Simulation summary

MACE-MPA-0 (machine-learned potential) predicts that Te2Ta2O9 [Fdd2] (remark: without LO-TO splitting) has a highest phonon wavenumber at q = 0 (without LO–TO splitting) of 856 cm^-1.
GFN1-xTB (tight binding) predicts that 4H diamond (carbon) (remark: without LO-TO splitting) has a highest phonon wavenumber at q = 0 (without LO–TO splitting) of 1325 cm^-1. As measured, C (diamond, Fd-3m) has a highest zone-centre phonon of 1332 cm⁻¹ (single crystal, T2g, Raman).
PET-MAD-S 1.6 (machine-learned potential) gives In1 Li1 Y2 Zn8 [Pmmm] (remark: without LO-TO splitting) a highest phonon wavenumber at q = 0 (without LO–TO splitting) of 328 cm^-1.
PBE+D4+U predicts that ZnO (zinc(II) oxide) [F-43m] (remark: without LO-TO splitting) has a highest phonon wavenumber at q = 0 (without LO–TO splitting) of 396 cm^-1. As measured, ZnO (P63mc) has a highest zone-centre phonon of 551.7 cm⁻¹ (single crystal, 10 K, inelastic neutron scattering).
DFT (PBE) predicts that Lu1 O3 Sc1 [R32] (remark: without LO-TO splitting) has a highest phonon wavenumber at q = 0 (without LO–TO splitting) of 602 cm^-1.
DFT (PBE) predicts that Au1 Ga2 [Fm-3m] (remark: without LO-TO splitting) has a highest phonon wavenumber at q = 0 (without LO–TO splitting) of 137 cm^-1.
DFT (PBE) predicts that NiAl3 [I4/mmm] (remark: without LO-TO splitting) has a highest phonon wavenumber at q = 0 (without LO–TO splitting) of 366 cm^-1.
DFT (PBE) predicts that altaite (lead(II) telluride) (remark: without LO-TO splitting) has a highest phonon wavenumber at q = 0 (without LO–TO splitting) of 25 cm^-1. In experiments on it, the highest zone-centre phonon is 31.46 cm⁻¹ (rocksalt, 296 K, inelastic neutron scattering).
PET-OMAD-S (machine-learned potential) predicts that ordered Ta<sub>0.375</sub>Nb<sub>0.625</sub>N [Imm2] (remark: without LO-TO splitting) has a highest phonon wavenumber at q = 0 (without LO–TO splitting) of 664 cm^-1.
PET-OMat-S (machine-learned potential) predicts that Mo2 Nb1 P4 Ta1 [Imm2] (remark: without LO-TO splitting) has a highest phonon wavenumber at q = 0 (without LO–TO splitting) of 430 cm^-1.
EAM (force field) predicts that MoSi2-type TaNi<sub>2</sub> (remark: doubtful: it relaxed to a cell whose proportions differ from the given one's by over 8%; without LO-TO splitting) has a highest phonon wavenumber at q = 0 (without LO–TO splitting) of 245 cm^-1.
PET-OMat-S (machine-learned potential) predicts that Mo1 N2 Nb1 [R-3m] (remark: without LO-TO splitting) has a highest phonon wavenumber at q = 0 (without LO–TO splitting) of 518 cm^-1.